Computed values

Calculations on Sn4Ir3 in C2/m (uniaxial [100] strain of -1.2%) with PBEsol yield a unit cell dimension a of 12.32 Å, a unit-cell parameter b of 4.198 Å, a unit-cell parameter c of 5.546 Å, a calculated density of 12.64 g/cm3, an average nearest-neighbor distance of 2.660 Å and a shortest center-to-vertex distance in the Sn coordination polyhedron of 2.618 Å. Calculations on MoLi2NaO4 in I-42m with r²SCAN yield a unit cell dimension a of 5.225 Å, a unit-cell parameter c of 6.735 Å, a calculated density of 3.555 g/cm3 and an average nearest-neighbor distance of 1.940 Å. With HSE06, we obtain for Sn2CdPb2S5 in R-3m (under biaxial strain of +0.5% in the (0001) plane) a unit cell dimension a of 4.130 Å, a unit-cell parameter c of 49.86 Å, a calculated density of 6.254 g/cm3, an average nearest-neighbor distance of 2.890 Å, a shortest center-to-vertex distance in the Sn coordination polyhedron of 2.905 Å and a maximum first-shell bond length around tin of 2.911 Å. Calculations on Bi2Se2ICl in P3m1 with HSE06+D3 yield a unit cell dimension a of 4.160 Å, a unit-cell parameter c of 26.34 Å, a calculated density of 6.209 g/cm3 and an average nearest-neighbor distance of 2.916 Å. With r²SCAN, we obtain for Zn5Hg3S5Se3 in P3m1 (under biaxial strain of +1% in the (0001) plane) a unit cell dimension a of 4.031 Å, a unit-cell parameter c of 26.52 Å, a calculated density of 5.899 g/cm3, an average nearest-neighbor distance of 2.423 Å, a shortest center-to-vertex distance in the Zn coordination polyhedron of 2.322 Å and a maximum first-shell bond length around zinc of 2.470 Å. With r²SCAN, we obtain for Ag3BiSe4 in I-42m (+2.4% biaxial strain in the (001) plane) a unit cell dimension a of 6.250 Å, a unit-cell parameter c of 11.65 Å, a calculated density of 6.190 g/cm3, an average nearest-neighbor distance of 2.632 Å, a shortest center-to-vertex distance in the Se coordination polyhedron of 2.616 Å and a maximum first-shell bond length around selenium of 2.720 Å. With r²SCAN, we obtain for CoNbHfGe2 in C2/m a unit cell dimension a of 9.473 Å, a unit-cell parameter b of 3.929 Å, a unit-cell parameter c of 9.450 Å, a calculated density of 10.12 g/cm3, an average nearest-neighbor distance of 2.438 Å and a conventional unit cell angle β of 117.5 °. Calculations on W2Re2S5Te3 in P3m1 (+2% biaxial strain in the (0001) plane) with r2SCAN+D3(BJ) yield a unit cell dimension a of 3.299 Å, a unit-cell parameter c of 26.14 Å, a calculated density of 8.647 g/cm3, an average nearest-neighbor distance of 2.516 Å, a shortest center-to-vertex distance in the Te coordination polyhedron of 2.698 Å and a maximum first-shell bond length around tellurium of 2.765 Å. Calculations on Ga2BeTe4 in I-4 (under biaxial strain of +1% in the (001) plane) with HSE06 yield a unit cell dimension a of 5.898 Å, a unit-cell parameter c of 11.68 Å, a calculated density of 5.385 g/cm3, an average nearest-neighbor distance of 2.523 Å, a shortest center-to-vertex distance in the Ga coordination polyhedron of 2.636 Å and a maximum first-shell bond length around gallium of 2.652 Å. Calculations on C8H12 in C2/c (pressure: 6 GPa) with r2SCAN+D3(BJ) yield a unit cell dimension a of 13.46 Å, a unit-cell parameter b of 5.430 Å, a unit-cell parameter c of 7.866 Å, a calculated density of 1.433 g/cm3, an average nearest-neighbor distance of 1.119 Å and a shortest center-to-vertex distance in the C coordination polyhedron of 1.074 Å. When C8H12 (C2/c) is measured, b = 6.072 Å (103 K, diffraction, on the paper's own axes). Calculations on C12H14N4O2 in P21/c (pressure: 3 GPa) with HSE06+D3 yield a unit cell dimension a of 7.996 Å, a unit-cell parameter b of 7.938 Å, a unit-cell parameter c of 8.960 Å, a calculated density of 1.665 g/cm3, an average nearest-neighbor distance of 1.148 Å and a shortest center-to-vertex distance in the C coordination polyhedron of 1.076 Å. In the lab, C12H14N4O2 (P21/c) shows a = 8.165, b = 8.7 Å (288 K, X-ray diffraction, on the paper's own axes). Calculations on Al2Ga6P5Sb3 in R3m with r²SCAN yield a unit cell dimension a of 4.043 Å, a unit-cell parameter c of 79.60 Å, a calculated density of 4.387 g/cm3 and an average nearest-neighbor distance of 2.414 Å. Calculations on GaAlRu4La4 in C2 (under biaxial strain of +2.4% in the (100) plane) with r²SCAN yield a unit cell dimension a of 9.994 Å, a unit-cell parameter b of 6.073 Å, a unit-cell parameter c of 8.071 Å, a calculated density of 7.739 g/cm3, an average nearest-neighbor distance of 2.573 Å and a shortest center-to-vertex distance in the Ru coordination polyhedron of 2.547 Å. Calculations on In4Ga2Te3Se3 in P3m1 (+2.4% biaxial strain in the (0001) plane) with HSE06+D3 yield a unit cell dimension a of 4.191 Å, a unit-cell parameter c of 25.50 Å, a calculated density of 5.217 g/cm3, an average nearest-neighbor distance of 2.677 Å, a shortest center-to-vertex distance in the In coordination polyhedron of 2.619 Å and a maximum first-shell bond length around indium of 2.807 Å. With HSE06+D3, we obtain for Ga2InTeSe2 in P3m1 (pressure: 2 GPa) a unit cell dimension a of 3.903 Å, a unit-cell parameter c of 24.12 Å, a calculated density of 5.633 g/cm3, an average nearest-neighbor distance of 2.545 Å, a shortest center-to-vertex distance in the Se coordination polyhedron of 2.493 Å and a maximum first-shell bond length around selenium of 2.602 Å. Calculations on Co2LiIO6 in R3 with HSE06 yield a unit cell dimension a of 5.127 Å, a unit-cell parameter c of 12.84 Å, a calculated density of 5.927 g/cm3, an average nearest-neighbor distance of 1.935 Å, a shortest center-to-vertex distance in the Li coordination polyhedron of 2.153 Å and a maximum first-shell bond length around lithium of 2.200 Å.